Computed values

[SevenNet-l3i5 (machine-learned potential)] CuLaO₂ [C2/m, No. 12]: volume = 18.3 Å³/atom; vs experimental value: CuLaO2 (R-3m): volume = 18.10 Å³/atom (diffraction)
[DFT (PBEsol)] ordered Sn₀.₂₅Ge₀.₇₅O₂ [Immm, No. 71]: shear modulus (Hill average) = 110.4 GPa, Young's modulus (Hill average) = 282.7 GPa, highest zone-centre vibration of the computed cell = 819.0 cm⁻¹, energy of mixing from SnO2 and GeO2 in the P42/mnm structure = 38.41 meV/atom, Poisson's ratio (Hill average) = 0.280, longitudinal speed of sound in a polycrystal = 7.550 km/s
[DFT (PBEsol)] Cd₂HgSe₃ [I4̄m2, No. 119] (remark: without LO-TO splitting): highest zone-center phonon frequency = 183 cm-1
[DFT (PBEsol)] ordered Sc₀.₅In₀.₅N [P4/mmm, No. 123], at 3 GPa (remark: doubtful): mean electron effective mass = 0.12 m_e
[DFT (PBE)] Pt2Al3 [P-3m1]: density of states within about 0.2 eV of the Fermi level = 0.172 states/eV per atom
[r2SCAN meta-GGA] RuW₃ [Pm3̄m, No. 221]: formation energy = 0.30 eV/atom
[DFT (PBEsol)] ZrVC2 [P4/mmm]: density of states within about 0.2 eV of the Fermi level = 0.465 states/eV per atom, mean Fermi velocity = 4.099 10⁵ m/s, shear modulus (Hill average) = 182.6 GPa, Young's modulus (Hill average) = 443.5 GPa, elastic constant C11 = 490.4 GPa, elastic constant C12 = 169.0 GPa
[DFT-LDA] rock-salt CaSe [Fm3̄m, No. 225], at 4 GPa: theoretical smallest direct gap = 2.575 eV; vs experimental value: CaSe (NaCl structure, Fm-3m) at ambient pressure: smallest direct gap = 4.9 eV (2 K, at X)
[DFT-LDA] LuRu [Pm3̄m, No. 221]: volume = 17.2 Å³/atom; vs experimental value: volume = 18.45 Å³/atom (diffraction)
[DFT (PBEsol)] NaCl-type SSr, -1.5% biaxial strain in the (001) plane (remark: doubtful): mean electron effective mass = 0.39 m_e
[DFT (PBEsol)] hexagonal GaN, -0.75% biaxial strain in the (0001) plane: lattice constant a = 3.159 Å, lattice constant c = 5.205 Å, density = 6.182 g/cm³, mean distance to the nearest neighbour = 1.937 Å, shortest distance from N to its first shell of neighbours = 1.937 Å, longest distance from N to its first shell of neighbours = 1.950 Å; vs experimental value: unstrained GaN (P63mc): a = 3.19 Å (300 K); unstrained GaN (wurtzite, P63mc): density = 6.1 g/cm³ (300 K)
[DFT-LDA] body-centered cubic Li, started as I-43d (remark: doubtful: it includes the strain energy of another functional's geometry): energy relative to the bcc structure = 0.55 meV/atom